Computed values

Task: estimate the rVV10 result for FeOCl (space group P2/c) (uniaxially strained by -0.5% along [100]).
Answer: largest single-site spin moment (m_max) 3.328 Bohr magnetons, strain energy 0.125 meV atom⁻¹ and applied uniaxial stress (σ > 0 for tension) -0.489 GPa

Task: estimate the LDA result for VMoSeTe3 (space group P3m1) (on the lattice of WMoSeTe3).
Answer: largest single-site spin moment (m_max) 0.594 Bohr magnetons

Task: estimate the PBE+U result for Mg2Co2Ta2O9 (space group P-3c1).
Answer: largest single-site spin moment (m_max) 2.730 Bohr magnetons

Task: estimate the r²SCAN result for Mn3Co4CdO12 (space group Im-3).
Answer: largest single-site spin moment (m_max) 3.800 Bohr magnetons

Q: What does GGA-PBE give for hcp Ni (opposite spins on successive (11-20) layers)?
A: The largest single-site spin moment (m_max) is 0.177 Bohr magnetons and the relative energy E_rel (FM-initialized state taken as zero) is 56.27 meV per Ni atom.
In the lab, Ni (Fm-3m) shows an ordered moment of 0.62 μB (for Ni, neutron scattering).

Q: What does r²SCAN give for Pb2CuTeO6 (space group I4/m) (biaxial ε∥ = -1%, (001) plane)?
A: The largest single-site spin moment (m_max) is 0.679 Bohr magnetons, the strain energy is 1.798 meV atom⁻¹ and the mean in-plane stress σ∥ (positive = tensile) is -2.235 GPa.

Task: estimate the r²SCAN result for Sr2Fe2F9 (space group P2_1).
Answer: largest single-site spin moment (m_max) 4.160 Bohr magnetons

Q: What does PBE+U give for Cr7PbO12 (space group R-3)?
A: The largest single-site spin moment (m_max) is 3.020 Bohr magnetons.

Task: estimate the HSE result for MnSnO4 (space group Cmmm).
Answer: largest single-site spin moment (m_max) 3.050 Bohr magnetons

Q: What does r²SCAN give for Sb2Fe2Al2O9 (space group Pbam)?
A: The largest single-site spin moment (m_max) is 4.140 Bohr magnetons.

Q: What does GGA-PBEsol give for CsVMo2O8 (space group P-3m1) (+1.5% shear strain between [11-20] and [0001])?
A: The largest single-site spin moment (m_max) is 1.517 Bohr magnetons, the strain energy is 0.213 meV atom⁻¹ and the shear stress τ is 0.275 GPa.

Task: estimate the optB86b-vdW+U result for spinel MnV2O4.
Answer: largest single-site spin moment (m_max) 4.496 Bohr magnetons
In experiments on MnV2O4 (Fd-3m), the ordered moment is 4.2 μB (for Mn, roughly, at 5 K, by neutron diffraction, on a powder).

Task: estimate the r²SCAN result for alpha-MnO2 (spin-polarized, FM).
Answer: largest single-site spin moment (m_max) 2.879 Bohr magnetons
Measurements on MnO2 (P42/mnm) find an ordered moment of 2.34 μB (for Mn).

Task: estimate the PBEsol+U result for cubic perovskite KNiF3 (space group Pm-3m).
Answer: largest single-site spin moment (m_max) 1.802 Bohr magnetons
Experimentally, it has an ordered moment of 2.2 μB (cubic, for Ni, 4.2 K).

Task: estimate the GGA-PBE result for shandite Co3Sn2S2 (spin-polarized, FM).
Answer: largest single-site spin moment (m_max) 0.350 Bohr magnetons
When Co3Sn2S2 (rhombohedral shandite, R-3m) is measured, the ordered moment is 0.3 μB (for Co, earlier transport measurements as cited).

Task: estimate the HSE result for VNi2AlO6 (space group R3).
Answer: largest single-site spin moment (m_max) 1.682 Bohr magnetons

Task: estimate the r²SCAN result for NaMgCrF6 (space group P321).
Answer: largest single-site spin moment (m_max) 2.870 Bohr magnetons

Task: estimate the PBE+U result for ScLaBiFeO6 (space group R3) (uniaxially strained by +1.5% along [0001]) (remark: not the ground state).
Answer: largest single-site spin moment (m_max) 4.343 Bohr magnetons

Q: What does AM05 give for MgNiO2 (space group P3m1) (lattice fixed to that of FeNiO2)?
A: The largest single-site spin moment (m_max) is 1.554 Bohr magnetons.

Q: What does BLYP give for CuSeO4 (space group Cmcm)?
A: The largest single-site spin moment (m_max) is 0.648 Bohr magnetons.
In experiments on CuSeO4 (Pnma), the ordered moment is 0.9 μB (for Cu, 7.2 K).

Q: What does GGA-PBE give for NiMn2SnO6 (space group R3) (remark: not the ground state)?
A: The largest single-site spin moment (m_max) is 4.117 Bohr magnetons.

Task: estimate the LDA+U result for rutile NiF2 (space group P42/mnm).
Answer: largest single-site spin moment (m_max) 1.739 Bohr magnetons
In the lab, it shows an ordered moment of 2 μB (tetragonal, for Ni, 23 K).

Task: estimate the HSEsol result for Sr2MnWO6 (space group Fm-3m) (lattice fixed to that of Sr2CuWO6).
Answer: largest single-site spin moment (m_max) 4.472 Bohr magnetons
Experiment gives unstrained Sr2MnWO6 (P21/c) an ordered moment of 4.54 μB (for Mn, 2.4 K, neutron powder diffraction).

Task: estimate the PBE+U result for AgFeGeO4 (space group P6_222).
Answer: largest single-site spin moment (m_max) 4.250 Bohr magnetons